DFT-PBEsol run on NiCoSi4 (R-3m, No. 166), (0001) biaxial strain, ε = +3% finished: lattice constant a = 3.882 Å, lattice constant c = 18.16 Å, mass per unit volume = 4.832 g/cm3, avg. NN distance rNN = 2.306 Å, smallest first-neighbour distance of silicon = 2.269 Å, longest Si bond length in the first coordination shell = 2.745 Å
DFT-PBEsol run on Hf2ScKO6 (Amm2, No. 38), P = 8 GPa finished: lattice constant a = 8.041 Å, lattice parameter b = 5.564 Å, lattice constant c = 5.765 Å, mass per unit volume = 6.915 g/cm3, avg. NN distance rNN = 2.063 Å, average distance from the Sc site to its 12 nearest neighbors = 2.698 Å
DFT-PBEsol run on SnIn5NiCo (P4mm, No. 99), P = 1.5 GPa finished: lattice constant a = 3.058 Å, lattice constant c = 16.94 Å, mass per unit volume = 8.496 g/cm3, avg. NN distance rNN = 2.777 Å, average distance from the Ni site to its 12 nearest neighbors = 2.820 Å
DFT-PBE run on MnS (R-3m, No. 166), uniaxial strain ε = +1.6% along [0001] finished: lattice constant a = 3.625 Å, lattice constant c = 8.962 Å, mass per unit volume = 4.249 g/cm3, avg. NN distance rNN = 2.571 Å, smallest first-neighbour distance of manganese = 2.571 Å, longest Mn bond length in the first coordination shell = 2.571 Å [measured: unstrained MnS (Fm-3m): density = 3990 kg/m³ (298 K)]
DFT-PBE run on Ga3YO6 (R3, No. 146) finished: lattice constant a = 5.249 Å, lattice constant c = 13.93 Å, mass per unit volume = 5.907 g/cm3, avg. NN distance rNN = 1.984 Å, smallest first-neighbour distance of yttrium = 2.186 Å, longest Y bond length in the first coordination shell = 2.392 Å
DFT-PBE run on Ta2Se8I (I422, No. 97) finished: lattice constant a = 9.769 Å, lattice constant c = 12.97 Å, mass per unit volume = 6.012 g/cm3, avg. NN distance rNN = 2.544 Å, smallest first-neighbour distance of iodine = 3.317 Å, longest I bond length in the first coordination shell = 3.317 Å [measured: a = 9.531, c = 12.824 Å (295 K)]
DFT-PBEsol run on InGaO3 (R3c), +3% uniaxial strain along [0001] finished: lattice constant a = 5.229 Å, lattice constant c = 14.21 Å, mass per unit volume = 6.885 g/cm3, avg. NN distance rNN = 1.982 Å, smallest first-neighbour distance of gallium = 1.947 Å, longest Ga bond length in the first coordination shell = 2.126 Å
DFT-PBE run on Ni3PtSi4 (Pm, No. 6), (010) biaxial strain, ε = -1.2% finished: lattice constant a = 5.225 Å, lattice parameter b = 3.474 Å, lattice constant c = 5.696 Å, mass per unit volume = 7.766 g/cm3, avg. NN distance rNN = 2.316 Å, smallest first-neighbour distance of nickel = 2.255 Å
DFT-PBEsol run on SnNiCu2Se4 (I-4, No. 82), (110) biaxial strain, ε = +0.5% finished: lattice constant a = 5.536 Å, lattice constant c = 11.25 Å, mass per unit volume = 5.977 g/cm3, avg. NN distance rNN = 2.355 Å, smallest first-neighbour distance of tin = 2.614 Å, longest Sn bond length in the first coordination shell = 2.621 Å [measured: unstrained SnNiCu2Se4 (I-4): a = 5.665, c = 11.34 Å (powder X-ray diffraction)]
DFT-PBEsol run on NiPdCoMn (Pmm2, No. 25) finished: lattice constant a = 2.634 Å, lattice parameter b = 3.559 Å, lattice constant c = 5.202 Å, mass per unit volume = 9.500 g/cm3, avg. NN distance rNN = 2.460 Å, smallest first-neighbour distance of nickel = 2.491 Å
DFT-PBE run on CeOCl (P4/nmm, No. 129) finished: lattice constant a = 4.076 Å, lattice constant c = 6.914 Å, mass per unit volume = 5.538 g/cm3, avg. NN distance rNN = 2.632 Å [measured: a = 4.079, c = 6.835 Å, density = 5.5 g/cm³ (tetragonal)]
DFT-PBE run on AlAuLu (F-43m, No. 216) finished: lattice constant a = 6.518 Å, mass per unit volume = 9.571 g/cm3, avg. NN distance rNN = 2.822 Å